First-principles data

dolomite (CaMg(CO3)2)
functional: r²SCAN0
bulk modulus K: 103 GPa
measured: bulk modulus 94.8 GPa (Voigt-Reuss-Hill average of ultrasonic constants)

Zr5Sn3 (No. 193)
functional: r2SCAN
mean atomic volume: 22.8 Å^3/atom

Th7Rh3 (P63mc)
functional: revPBE
unit-cell parameter a: 10.081 Å
c: 6.335 Å
measured: a = 10.031, c = 6.287 Å (D102)

rock-salt CoO (No. 225)
functional: B3LYP
remark: in its own antiferromagnetic order
net magnetization: 0.00 μ_B/atom

InTe-II
functional: rVV10
remark: without LO-TO splitting
ω_max(Γ): 75 cm-1

NiCr2O4 (Fd-3m)
functional: PBE0
polycrystalline shear modulus G: 67.2 GPa
polycrystalline elastic modulus E: 181 GPa
isotropic Poisson's ratio: 0.349
elastic modulus C11: 260 GPa
elastic modulus C12: 169 GPa
elastic modulus C13: 169 GPa
measured: C11 252 GPa (spinel), C12 140 GPa (spinel)

Na2Be4(B2O5)(BO3)2 (No. 1)
functional: vdW-DF-cx
unit-cell parameter a: 8.899 Å
unit-cell parameter b: 12.759 Å
c: 15.336 Å
interaxial angle alpha: 89.98 °
unit cell parameter beta: 89.99 °
angle between the a and b axes: 69.49 °

NaLuS2 (No. 166)
functional: HSE06+D3
mean atomic volume: 20.6 Å^3/atom
measured: volume 21.69 Å³/atom (300 K, diffraction)

AlB2-type HfB2
functional: r²SCAN+D4
polycrystalline shear modulus G: 258 GPa
polycrystalline elastic modulus E: 582 GPa
isotropic Poisson's ratio: 0.128
elastic modulus C11: 631 GPa
elastic modulus C12: 64.5 GPa
elastic modulus C13: 125 GPa
measured: shear modulus 223 GPa (ceramic), Young's modulus 480 GPa (hexagonal), Poisson's ratio 0.12 (298 K)

Cr2O3 (R-3c)
functional: BEEF-vdW
remark: in its own antiferromagnetic order
net magnetization: 0.00 μ_B/atom

EuGe2-type SrGe2
functional: AM05
formation energy: -0.50 eV/atom

B2 TiOs (No. 221)
functional: PBE0
mean atomic volume: 14.5 Å^3/atom
measured: volume 14.47 Å³/atom (diffraction)